Calculated properties

Compound, Space group, System, Functional, Remark, Result, measured
TaHfW3, I4mm, -, rMS-RPBEl, -, density of electronic states g(E) within roughly 0.2 eV on either side of the Fermi level 0.862 states/eV per atom, -
rhombohedral CsBrF2, R-3m, (0001) plane strained biaxially by +1.5%, AM05, -, computed band-gap energy 3.17 eV, -
rhombohedral SnRh2Ba, R-3m, "[0001] axis strained by +1.5%, remaining dimensions unchanged", r2SCAN, -, lowest q = 0 optical phonon frequency ν_opt (minus sign if imaginary) 52.93 cm^-1, -
Al2STe2, Imm2, -, WC, -, lowest q = 0 optical phonon frequency ν_opt (minus sign if imaginary) 69.67 cm^-1, -
tetragonal Ag4NaBr5, I4/mmm, (001) plane strained biaxially by -0.8%, GFN1-xTB (tight binding), -, mean atomic volume 24.6 Å3/atom, -
orthorhombic AgMgCsSe2, Cmme, -, r2SCAN, -, formation enthalpy -1.14 eV per atom, -
tetragonal AlNi4Co2Ge5, I4/mmm, -, PET-OMat-S (machine-learned potential), -, "elastic modulus C44 12.04 GPa; Poisson's ratio ν_H in the Hill approximation 0.443; speed of sound (longitudinal, polycrystalline) 4.353 km s⁻¹; polycrystalline transverse sound velocity 1.395 km s⁻¹; Debye temperature from elastic wave velocities 203.1 K", -
Zn2Ga2O5, R3m, -, vdW-DF3-opt1, -, mean atomic volume 10.9 Å3/atom, -
rhombohedral MoLi3Se3F3, R3, -, HSE06, -, computed smallest direct gap 0.605 eV, -
Pt4AuCuSn2, Amm2, on the lattice of Ni4AuCuSn2, SOGGA, -, density of electronic states g(E) within roughly 0.2 eV on either side of the Fermi level 0.371 states/eV per atom, -
trigonal Nb4CP2N, P-3m1, -, PBEsol, -, density of electronic states g(E) within roughly 0.2 eV on either side of the Fermi level 0.444 states/eV per atom; G_Hill 129.5 GPa; E_VRH 329.5 GPa; elastic modulus C11 364.9 GPa; elastic modulus C12 134.1 GPa; elastic modulus C13 198.9 GPa, -
tetragonal strontium hafnium oxide, -, -, PBEsol, -, lowest q = 0 optical phonon frequency ν_opt (minus sign if imaginary) -79.73 cm^-1; mean electronic dielectric constant ε_∞ 4.485; static refractive index n(0) averaged over directions 2.118; extraordinary minus ordinary refractive index 0.034, -
In4Ga2P3As3, P3m1, -, LDA, -, mean atomic volume 24.5 Å3/atom, -
trigonal GST147, -, -0.75% strain applied along the [11-20] axis, r²SCAN+rVV10, -, computed band-gap energy 0.31 eV, "GeSb4Te7 (amorphous): optical gap 0.5 eV (film, optical transmission)"
hexagonal close-packed elemental ruthenium, -, -, LAK, -, mean atomic volume 14.1 Å3/atom, volume 13.57 Å³/atom (diffraction)
orthorhombic Zn2CdMg, Cmmm, -, r²SCAN+D4, doubtful, mean carrier speed at the Fermi energy 11.74 10⁵ m/s, -